DFT results

[DFT-r2SCAN] VPd4Ni3Ge4 [Amm2], neutral Pd vacancy (next to 5 Ge, 3 Ni, 4 Pd and 1 V), 36-atom cell, from the pure elements (remark: doubtful): ΔE_f = 1.42 eV
[PET-OMat-S (machine-learned potential)] AgZn5 [P-62m], neutral Zn vacancy (next to 2 Ag and 10 Zn), 36-atom cell, Zn-rich: ΔE_f = 0.30 eV
[DFT-HSE06] beryllium copper gallium sulfide (Be2CuGaS4) [I-42m]: calculated widest DOS gap near the Fermi level E_F = 3.442 eV, calculated ε(lowest unoccupied) − ε(highest occupied) = 3.442 eV
[SevenNet-l3i5 (machine-learned potential)] strontium gallium oxide (Sr3Ga2O6) [I4/mmm], (101)-oriented surface, 11.3 Å thin film: E_surf = 0.72 J/m^2
[r2SCAN+rVV10] Co-Fe compound CoFe [P-6m2], V_Co⁰ center, in the cobalt-rich limit, using a cell of 36 atoms (remark: doubtful: it includes the strain energy of another functional's geometry): ΔE_f = 1.68 eV
[DFT-PBEsol] Mo-Rh-Co compound Mo2Rh5Co [Amm2], V_Mo⁰ center (site 2 of 2), 32-atom supercell (remark: doubtful): near-Fermi-level density of states (DOS, window half-width ≈ 0.4 eV) = 0.872 states/eV per atom, spin polarization P close to the Fermi level = -1.67 %, total magnetization of the cell = 0.427 μ_B, largest local magnetic moment (spin contribution) = 1.020 μ_B
[DFT (LDA)] Li2BaSiSTe3 [Cm]: heat of formation = -1.03 eV atom⁻¹
[DFT-r2SCAN] WC-type RuB: a-axis lattice constant = 2.857 Å, unit-cell parameter c = 2.845 Å, theoretical density = 9.242 g/cm^3, average nearest-neighbor distance = 2.178 Å, shortest interatomic contact = 2.178 Å [observed: a = 2.851, c = 2.855 Å (experimental value quoted from the source's ref. 10)]
[DFT-HSE06] Nb2C [P-3m1], Ge substituting for Nb, 1 in 18: near-Fermi-level density of states (DOS, window half-width ≈ 0.4 eV) = 0.264 states/eV per atom
[DFT-PBEsol] rhodium platinum antimonide (RhPt3Sb8) [R-3], (0001)-oriented surface, 11.1 Å thin film: workfunction = 4.52 eV
[DFT-PBEsol] Cr-Ir compound CrIr4, (110) film, roughly 8 Å in thickness, corresponding to a {210} face of the cubic parent: magnetic moment = 0.21 Bohr magnetons per atom
[PET-MAD-S 1.6+D3(BJ) (machine-learned potential)] cesium rubidium potassium antimonide (Cs3RbK2Sb2) [P3m1], (11-20)-oriented surface, 12.3 Å thin film: E_surf = 0.31 J/m^2
[DFT-PBEsol] Ni4CuRhAl8 [Cmmm]: longitudinal acoustic velocity (polycrystalline average) = 5.881 km s⁻¹, S-wave velocity of the polycrystalline material = 3.111 km s⁻¹, Debye temperature Θ_D from the average sound velocity = 433.8 K
[PBEsol+DMFT] Co-Fe-Al compound Co2FeAl [Fm-3m], Sn_Al center, site fraction 1/8: largest local d moment surviving at long times in the paramagnet = 2.584 μ_B, max. instantaneous d moment = 2.787 μ_B
[r2SCAN+SOC] HgSb2 [I41/amd], (110) surface, 6.2 Å film (remark: doubtful: it includes the strain energy of another functional's geometry): E_surf = 0.52 J/m^2
[DFT-HSE06] Zr-Pd-Pt-In compound Zr4PdPt3In8 [I4/mmm] (remark: doubtful: it includes the strain energy of another functional's geometry): mixing enthalpy with respect to P4/mmm ZrPdIn2 and P4/mmm ZrPtIn2 = -3.171 meV atom⁻¹